Calculated properties

Formula  Space group  System  observed  Theory  Remark  Result
Bi2O2.625S0.375  P2_1/c  random alloy  -  r2SCAN  The cell didn't keep the structure that is given, since its atoms moved up to 1.0 Å from their sites, so its values are those of a distorted form  formation energy per atom -1.13 eV per atom
Ba3Ta6Si4O26  P-62m  (10-10) surface, ending in 2 O over Ba  -  r2SCAN  -  E − E_VBM of occupied surface states 1.23 eV; mean tensile surface stress (τ_11 + τ_22)/2 1.7 N/m
clinopyroxene CaZnGe2O6  -  V_Ca  -  r2SCAN with HSE06 band edges  further charges may be stable  emission FWHM at 300 K for electron capture in charge state -1 0.68 eV
Si2N2O  -  interstitial C diffusion, orthorhombic, q = -2  -  r2SCAN  this method missed its lab check  migration energy along the [0 0 1] direction 2.24 eV
monoclinic V2O5  C2/m  -  volume 12.42 Å³/atom (diffraction)  r2SCAN+rVV10  -  atomic volume 12.3 Å³/atom
cubic ordered InSb0.125As0.875  F-43m  dilute V solute  -  r2SCAN+rVV10  it replaces In; with a chemical potential of -0.4 eV for the replaced atom  impurity solution energy relative to its pure element 0.23 eV
HP-clinoenstatite MgSiO3  -  O_i, growth conditions giving the lowest defect formation energy  -  r2SCAN with HSE06 band edges  -  midgap formation energy 3.18 eV
Heusler YPd2Sn  -  dilute Ca solute  -  r2SCAN  it replaces Y; with a chemical potential of -1.8 eV for the replaced atom  impurity solution energy relative to its pure element -1.12 eV